Q: What does rigid-ion Morse (force field) give for BaSrZr2O6 (space group Amm2) (-1% biaxial strain in the (001) plane) (remark: doubtful)?
A: The volume is 14.4 A^3/atom.

Q: What does DFT-PBEsol give for SrZrSe$_3$ (space group P6$_3$/mmc) (under 0.5 GPa)?
A: The volume is 26.0 A^3/atom.

Task: estimate the DFT-PBEsol result for Ag$_3$Zn (space group Pm$\bar{3}$m).
Answer: volume 16.0 A^3/atom

Task: estimate the DFT-PBE result for AuCuMn$_2$As$_2$ (space group P$\bar{4}$m2).
Answer: volume 16.3 A^3/atom

Q: What does PET-OMat-S (machine-learned potential) give for Cu$_2$PbO$_2$ (space group C2/c) (-2.25% (001) biaxial strain)?
A: The volume is 15.1 A^3/atom.
In the lab, unstrained Cu2PbO2 (C2/c) shows a volume of 15.08 Å³/atom (diffraction).

Task: estimate the DFT (LDA) result for PbSn (space group R$\bar{3}$m) (+1.5% (10$\bar{1}$0) biaxial strain).
Answer: volume 27.3 A^3/atom

Task: estimate the DFT-PBEsol result for ordered PbS$_{0.5}$Te$_{0.5}$ (space group C2/m) (uniaxial strain ε = -1.5% along [001]).
Answer: volume 29.3 A^3/atom

Task: estimate the DFT-r2SCAN result for Mn$_5$B$_2$Si (space group I4/mcm).
Answer: volume 10.1 A^3/atom

Q: What does PET-OMAD-S+D3(BJ) (machine-learned potential) give for GeO$_2$ (space group Fddd)?
A: The volume is 16.4 A^3/atom.
Experiment gives GeO2 (P42/mnm) a volume of 9.20 Å³/atom (diffraction).

Task: estimate the DFT-r2SCAN result for In$_2$GaPSb$_2$ (space group I$\bar{4}$m2) (uniaxial strain ε = -1% along [001]).
Answer: volume 29.7 A^3/atom

Task: estimate the MACE-MPA-0 (machine-learned potential) result for Pt3Cd3Ga2 (space group Pmm2).
Answer: volume 18.4 A^3/atom

Task: estimate the DFT-PBE result for SiO$_2$ (space group P2$_1$2$_1$2$_1$).
Answer: volume 15.3 A^3/atom
In the lab, SiO2 (P212121) shows a volume of 15.57 Å³/atom (diffraction).